DFT results

When La2Cu3 (Cmcm) is calculated with DFT (r2SCAN), the mean Bader atomic volume of lanthanum is 25.0 Å3 and the mean Bader atomic volume of copper is 20.7 Å3.
We ran DFT (r2SCAN) on NbMnFe4 (F-43m) and found that its density of states at the Fermi energy is 0.43 per eV per atom.
When BaNb7O9 (P4/mmm) is calculated with DFT (r2SCAN), the imaginary part of the interband dielectric function at 3 eV is 11 and the imaginary part of the interband dielectric function at 5 eV is 6.2.
When Ho4Si2O7S3 (I41/amd) is calculated with DFT (r2SCAN), the mean atomic volume is 14.2 A^3/atom. In the lab, it shows a volume of 14.45 Å³/atom (diffraction).